Computed values

crystal	space group	case	measured	functional	result
Cr3Fe3Sn2	P-6m2	uniaxial strain ∥ [0001]: -2%	-	PBE	total magnetic moment per atom 0.89 μB per atom
scandium nitride	P63/mmc	initialized in the P-3m1 phase	ScN (Fm-3m): volume 11.46 Å³/atom (diffraction)	PBEsol	atomic volume 11.2 A^3/atom
AuSn2Sb2	C222	-	-	PBEsol	formation energy -0.01 eV/atom
MgEu	Pm-3m	-3% uniaxial strain along [001]	-	PET-OMat-S (machine-learned potential)	strain energy per atom 1.441 meV per atom; uniaxial tensile stress (negative in compression) -0.490 GPa